[SevenNet-l3i5 (machine-learned potential)] MgCo2In (space group Fm-3m): mean atomic volume = 15 Å3/atom
[PBEsol] AuSiAs (space group R3m), +3% uniaxial strain along [11-20]: mean atomic volume = 23 Å3/atom
[HSE12s] Pd7Ag (space group Fm-3m): mean atomic volume = 15 Å3/atom
[r2SCAN+D3(BJ)] Ti4SnGeAs2Te4 (space group I-42m), at 3 GPa: mean atomic volume = 19 Å3/atom
[HSE06] barium hexafluorosilicate (space group R-3m): mean atomic volume = 13 Å3/atom; vs experiment: volume 13.08 Å³/atom (diffraction)
[PET-MAD-S 1.6 (machine-learned potential)] AgAuAl2S4 (space group I-4): mean atomic volume = 21 Å3/atom
[PBEsol] indium nitride: mean atomic volume = 15 Å3/atom; vs experiment: volume 15.39 Å³/atom (diffraction)
[PET-MAD-S 1.6+D3(BJ) (machine-learned potential)] BiSb3S4F4 (space group Pm): mean atomic volume = 19 Å3/atom
[BEEF-vdW] CsRbLi3Br5 (space group Cm): mean atomic volume = 32 Å3/atom
[r²SCAN] In3Al2P3N2 (space group R3m): mean atomic volume = 19 Å3/atom
[PET-OMAD-S (machine-learned potential)] MgSrRh4 (space group F-43m): mean atomic volume = 17 Å3/atom
[BEEF-vdW] Ge3Si6C (space group Cm): mean atomic volume = 19 Å3/atom
[PET-MAD-S 1.6 (machine-learned potential)] Sn2Ge2RuP4 (space group P1): mean atomic volume = 20 Å3/atom
[PBEsol] Mo2BSi (space group P6_3/mmc): mean atomic volume = 13 Å3/atom
[PBEsol] GeSi5C6 (space group C222): mean atomic volume = 11 Å3/atom
[vdW-DF2] CaAgRhH6 (space group F-43m), uniaxially strained by +1.5% along [001]: mean atomic volume = 11 Å3/atom